With r2SCAN, we obtain for PdAu3Sn6 (P3m1) a formation energy per atom of -0.2 eV per atom.
Experimentally, Li2C2O4 (P21/c) has a formation enthalpy of -1375 kJ/mol (powder, 298.15 K, solution calorimetry). With r2SCAN, we obtain for Li$_{2}$C$_{2}$O$_{4}$ (#1) a formation energy per atom of -1.7 eV per atom.
With r2SCAN, we obtain for Mn$_{6}$Be$_{7}$ (#166) a formation energy per atom of -0.1 eV per atom.
Calculations on Ti$_{2}$Nb$_{2}$C$_{3}$S (#194) with r2SCAN yield a net magnetization of 0.0 μ_B/atom.